## Ca2SCl2 in #164
PET-OMAD-S+D3(BJ) (machine-learned potential) results
remark: without LO-TO splitting
highest zone-center phonon: 296 cm-1

## rhombohedral Bi2Se3 in #166, uniaxial strain ∥ [0001]: -4.5%, transverse dimensions constant
r2SCAN+D3(BJ) results
energy relative to the unstrained cell: 8.274 meV/atom
uniaxial stress, positive in tension: -2.250 GPa

## InTaSe4 in #13
vdW-DF3-opt1 results
formation energy: -0.50 eV/atom

## Al5PSb4 in #160
DFT (LDA) results
electron effective mass: 0.15 m_e

## V4InGeN2 in P-6m2
PET-OMat-S (machine-learned potential) results
lowest optical phonon at the zone centre (negative if imaginary): 88.32 cm⁻¹

## Ag2GeTe2S in #36, under 1 GPa pressure
DFT-PBEsol results
lowest optical phonon at the zone centre (negative if imaginary): 22.86 cm⁻¹

## ZrCoZn in #63, uniaxial strain ∥ [001]: +1.6%, transverse dimensions constant
DFT-r2SCAN results
density of states within about 0.2 eV of the Fermi level: 0.549 states/eV per atom
energy relative to the unstrained cell: 2.751 meV/atom
uniaxial stress, positive in tension: 3.515 GPa

## InAl3Ga2N6 in Cm, +3% biaxial strain in the (001) plane
DFT-HSE06 results
calculated smallest direct gap: 3.272 eV

## Hf2AgIn in #123
DFT-HSE06 results
formation energy: -0.05 eV/atom

## CsBiSeTe in #160
mBEEF results
formation energy: -0.73 eV/atom

## TiNbCN in I-4m2
DFT-PBEsol results
volume: 10.2 Å³/atom

## V4SiTe8 in #216
PBEsol+SOC results
magnetic moment: 0.31 μB/atom

## MgTaIrZn in #216
DFT-HSE06 results
electron effective mass: 0.47 m_e

## 2H-YCuO2 in #194, (0001) biaxial strain, ε = -1%
DFT-PBEsol results
remark: without LO-TO splitting
highest zone-center phonon: 731 cm-1

## Ta2NbGeSi5 in #5
DFT-HSE06 results
density of states within about 0.2 eV of the Fermi level: 0.290 states/eV per atom

## Cs2AgCl7 in #139
PET-MAD-S 1.6+D3(BJ) (machine-learned potential) results
formation energy: -1.23 eV/atom

## Sc4Te7Se in #1
PET-OMat-S (machine-learned potential) results
shear modulus (Hill average): 18.72 GPa
Young's modulus (Hill average): 46.20 GPa
highest zone-centre vibration of the computed cell: 237.5 cm⁻¹
energy of mixing from ScSe2 and ScTe2 in the C2/m structure: 16.88 meV/atom
Poisson's ratio (Hill average): 0.234
longitudinal speed of sound in a polycrystal: 3.205 km/s

## CdB2SiO6 in #148, with the lattice vectors of CdB2GeO6
DFT-PBEsol results
lowest optical phonon at the zone centre (negative if imaginary): 123.8 cm⁻¹
mean electronic relative permittivity: 3.569
long-wavelength refractive index (mean over directions): 1.889
birefringence (extraordinary less ordinary index): -0.111

## CuZnGaSe3 in #8
DFT (LDA) results
formation energy: -0.52 eV/atom

## Al3As2Sb in #119, (110) biaxial strain, ε = +2.25%
PET-OMat-S+D3(BJ) (machine-learned potential) results
mean lattice thermal conductivity at 300 K: 34.10 W/(m K)
lattice thermal conductivity across the c axis at 300 K: 38.74 W/(m K)
mean lattice thermal conductivity at 300 K with a single isotope of each element: 34.52 W/(m K)

## LaPdAs2 in #166
DFT-PBEsol results
elastic Debye temperature: 231.4 K

## Hg2Cd3S5 in #160
DFT-r2SCAN results
volume: 25.7 Å³/atom

## AgAl in #51
EAM (force field) results
volume: 17.0 Å³/atom
measured: AgAl (R-3m): volume 17.18 Å³/atom (diffraction)

## AlB2-type ScB2, (0001) biaxial strain, ε = +0.8%
DFT-r2SCAN results
lowest optical phonon at the zone centre (negative if imaginary): 412.5 cm⁻¹